1. Ti2V2Si3Sn [Pm]: GGA-PBE volume 15.5 Å³/atom
2. tetragonal FePtNi [#107]: EAM (force field) volume 11.7 Å³/atom
3. HfZrTi2O8 [Cm], -1% uniaxial strain along [010]: PET-OMAD-S (machine-learned potential) volume 13.1 Å³/atom
4. hexagonal close-packed elemental tantalum: EAM (force field) (remark: doubtful: it relaxed to a cell whose proportions differ from the given one's by over 8%) volume 17.7 Å³/atom [experimental value: Ta (P-421m): volume 18.44 Å³/atom (295 K, diffraction)]